The (112̄0) face of hexagonal TaCu (space group P6̄m2, #187) (7.0 Å thick film) was studied in EAM (force field), where its specific surface energy equals 2.13 J m⁻². Within LDA, an ultrathin sheet of rhombohedral InGaSe₃ (space group R3m, #160) (1 layer thick) is found to have a conduction-band effective mass of 0.14 m_e. A neutral Cd antisite on the Te site (Cd_{Te}) (next to 1 Cd and 3 Mg) in rhombohedral ordered Mg₀.₅Cd₀.₅Te (space group R3m, #160) (in-plane biaxial strain of -2%, (0001) orientation (pseudocubic {111}), 28-atom simulation cell, elemental phases as reference) was studied in r²SCAN (remark: doubtful: it includes the strain energy of another functional's geometry), where its E_form equals 4.26 eV. Within r²SCAN, a sheet of HfSn3Se2S6 is found to have a calculated band-gap energy of 0.93 eV. Ca incorporated on the Sr sublattice (Ca_{Sr}) in tetragonal strontium hafnate (1 out of 6) was studied in HSE06, where its calculated largest energy gap near the Fermi level equals 5.751 eV and its calculated electronic gap between occupied and empty levels equals 5.751 eV. As measured, undoped SrHfO3 (cubic perovskite, Pm-3m) has a band gap of 6.1 eV. Within GGA-PBE, the (001) surface of BaAg2SnS4 (space group I222) (12.5 Å film) is found to have a specific surface energy of 0.22 J m⁻². Within SCAN, triclinic In₃AlGa₂P₅As (space group P1, #1) is found to have a hole effective mass mh* harmonically averaged over directions of 0.194 m_e. trigonal Sc₃In₂GaN₆ (space group P3m1, #156) was studied in LDA, where its formation enthalpy equals -1.22 eV atom⁻¹. The (100) face of orthorhombic Au₃Bi (space group Pmmn, #59) (11.6 Å thick film) was studied in revPBE (remark: doubtful), where its density of states within about 0.2 eV of the Fermi energy equals 0.371 states/eV per atom. Within r2SCAN+rVV10, the (10-10) surface of C14 TaCo2 (space group P63/mmc) (12.4 Å film) (remark: doubtful) is found to have a work function Φ of 4.43 eV. Within PBE+D3(BJ), monoclinic ordered Zr₀.₅Ti₀.₅Se₂ (space group P2/m, #10) is found to have a mean atomic volume of 22.4 A^3/atom. Experiment gives it a volume of 23.13 Å³/atom (diffraction). rhombohedral ordered LiTa₀.₅Nb₀.₅O₃ (space group R3, #146) was studied in PW91, where its bulk elastic modulus equals 87 GPa. trigonal In₃NPAs (space group P3m1, #156) was studied in GGA-PBE, where its density of states within about 0.4 eV of the Fermi energy equals 0.113 states/eV per atom. An ultrathin sheet of tetragonal nickel selenide (space group P4/nmm, #129) (1 layer thick) was studied in PBE+D3(BJ) (remark: doubtful), where its formation enthalpy equals -0.05 eV atom⁻¹. Within GGA-PBE, monoclinic ordered Hf₀.₈₇₅Zr₀.₁₂₅C (space group C2/m, #12) is found to have a formation enthalpy of -1.00 eV atom⁻¹. The (112̄0) face of phase III potassium nitrate (5.5 Å thick film) was studied in r²SCAN, where its calculated band-gap energy equals 3.88 eV. Within r²SCAN, the (112̄0) face of hexagonal NiFe (space group P6̄m2, #187) (8.6 Å thick film) (remark: doubtful) is found to have a spin polarization near EF of -49.34 %. Within GGA-PBE, Zn incorporated on the Si sublattice (Zn_{Si}) (next to 1 Mo, 5 Pt and 2 Si) in orthorhombic MoPt₂Si₃ (space group Pmc2₁, #26) (1 out of 12) (remark: doubtful: it includes the strain energy of another functional's geometry) is found to have a substitution energy of 0.69 eV. Within PBE+D3(BJ), the (101̄0) face of trigonal ordered Ge₀.₇₅Sn₀.₂₅ (space group P3̄m1, #164) (3.6 Å thick hydrogen-passivated film) is found to have an EA of 3.69 eV. Within r²SCAN, the (100) face of trirutile magnesium antimonate (4.7 Å thick film) is found to have a specific surface energy of 1.47 J m⁻². orthorhombic LaLuAl₂O₆ (space group Imm2, #44) was studied in GGA-PBE (remark: doubtful: it includes the strain energy of another functional's geometry), where its formation enthalpy equals -3.19 eV atom⁻¹. Within GGA-PBE, the (11-20) surface of LuAuGe (space group P63mc) (8.9 Å film) is found to have a work function Φ of 3.97 eV. Within PBE+D3(BJ), monoclinic PtRhTe₄ (space group C2/m, #12) is found to have a density of states within about 0.4 eV of the Fermi energy of 0.314 states/eV per atom, a Drude ħω_p (rms average over x, y and z) of 4.587 eV, a ρ × λ (directional average) of 20.50 10⁻¹⁶ Ω m² and a mixing energy relative to RhTe₂ and PtTe₂ in the P3̄m1 structure of -21.18 meV/atom. Within GGA-PBEsol, cubic ScCoTe (space group F4̄3m, #216) is found to have a calculated direct band gap of 1.335 eV. Within GGA-PBEsol, the (100) face of tetragonal Hf₂Pd (space group I4/mmm, #139) (6.5 Å thick film) is found to have a work function Φ of 3.54 eV. Within GGA-PBE, orthorhombic Mg₃AlBS₆ (space group Pmn2₁, #31) (remark: doubtful) is found to have a conduction-band effective mass of 1.58 m_e. Within GGA-PBEsol, the (010) face of orthorhombic silver aluminate (10.3 Å thick film) is found to have a calculated band-gap energy of 0.78 eV. Measurements on bulk AgAlO2 (orthorhombic β, Pna21) find a band gap of 2.95 eV. tetragonal ordered ZnInSe₁.₅S₀.₅ (space group P4/mmm, #123) was studied in BLYP, where its mean atomic volume equals 23.5 A^3/atom. Within HSE06@PBE, the (110) face of hieratite (potassium hexafluorosilicate) (5.8 Å thick film) is found to have a calculated band-gap energy of 8.80 eV. Measurements on bulk K2SiF6 (Fm-3m) find an optical gap of 9.6 eV (powder, 7.3 K, exciton peak in synchrotron VUV luminescence excitation spectrum). Within GGA-PBE, the (112̄0) face of rhombohedral CaGeSi (space group R3m, #160) (9.8 Å thick film) is found to have an EA of 3.13 eV. The (112̄0) face of w-boron nitride (space group P6₃mc, #186) (5.1 Å thick film) was studied in GGA-PBE, where its EA equals 2.64 eV. In the lab, BN (cubic, F-43m) shows an electron affinity of -0.3 eV. Within PBE+D3(BJ), 1T-PtSSe is found to have a lattice parameter a of 3.677 angstrom, a c-axis lattice parameter of 4.705 angstrom, a mass density of 9.225 g cm⁻³, an average nearest-neighbor distance of 2.450 angstrom and a mean layer spacing of 4.705 angstrom.